Mg2SnSiO6 (R3)
functional: MACE-MPA-0 (machine-learned potential)
K_0: 155 GPa

InAlSb2 (I-42d), Sn_Sb center, site fraction 1/16
functional: SevenNet-0 (machine-learned potential)
energy of substitution: 0.55 eV

Ga2TeSe (P-6m2)
functional: PBE+D3(BJ)
lattice parameter a: 3.938 Å
length of lattice vector c: 16.13 Å
calculated density: 5.306 g/cc
mean distance to the closest neighbouring atom: 2.512 Å
mean Te–neighbor distance (3 nearest neighbors): 2.640 Å

CaZn2As2(10-11) surface (P-3m1), slab thickness = 9.7 Å
functional: revPBE+D3(BJ)
computed E_g^dir: 0.886 eV

Al3NPAs(11-20) surface (P3m1), slab thickness = 7.3 Å
functional: r2SCAN meta-GGA
mean distance to the closest neighbouring atom: 2.100 Å
film thickness (nucleus to nucleus): 6.571 Å
min. internuclear distance: 1.809 Å

GaAl3As3Sb(010) surface (Cm), slab thickness = 8.1 Å
functional: DFT-LDA
mean distance to the closest neighbouring atom: 2.448 Å
film thickness (nucleus to nucleus): 7.006 Å
min. internuclear distance: 2.402 Å

WMo3Te8 (Imm2), Va_Mo^× center (site 1 of 2), 24-atom supercell, elemental reference states
functional: rev-vdW-DF2
formation enthalpy: 2.94 eV

AgCrSeTe (R3m), (11-20) surface, 3.8 Å film
functional: DFT-LDA
maximum local spin moment: 2.729 μ_B

MnFePt6 (Fm-3m)
functional: r2SCAN meta-GGA
remark: not the ground state
average volume per atom: 14.8 A^3/atom

Fe2Co3Ni3 (P4mm), Pt substituting for Co (next to 4 Co, 4 Fe and 4 Ni), 16.7% Pt
functional: DFT (PBEsol)
average DOS within approximately ±0.4 eV of the Fermi level: 0.902 states/eV per atom
electron spin polarization in an energy window around E_F: -42.71 %
M_tot per cell: 22.32 μ_B
maximum local spin moment: 2.683 μ_B

hexagonal diamond elemental silicon, Ge_Si center, (0001)-oriented, in-plane biaxial strain of -1.5%, 1 of 36 sites doped
functional: HSE06 hybrid DFT
computed maximum gap around the Fermi energy: 0.985 eV
computed energy separation between the highest filled and lowest empty states: 0.985 eV
measured: undoped Si (4-layer polytype, P63/mmc): band gap 1.2 eV (optical transmission)

W2Mo3S3Se7 (Cm)
functional: r2SCAN+D3(BJ)
computed electronic band gap: 1.02 eV

SiGe2C (P-4m2), In substituting for Si, 1 in 8
functional: DFT (PBEsol)
lattice parameter a: 3.553 Å
length of lattice vector c: 5.276 Å
average bond length at the dopant site (4 nearest neighbors): 2.498 Å
lattice volume change on a per-atom basis: 1.400 %

PtPdSi2 (Pmc21), (010) surface, 6.1 Å film
functional: revPBE
average DOS within approximately ±0.2 eV of the Fermi level: 0.471 states/eV per atom

SiGe3O8 (Immm)
functional: PBE+D3
remark: doubtful: it includes the strain energy of another functional's geometry
excess enthalpy over a mechanical mixture of P42/mnm SiO2 and P42/mnm GeO2: 16.51 meV atom⁻¹

scandium sesquioxide (R-3c)
functional: DFT (PBE)
average volume per atom: 11.9 A^3/atom
measured: Sc2O3 (Ia-3): volume 11.80 Å³/atom (diffraction)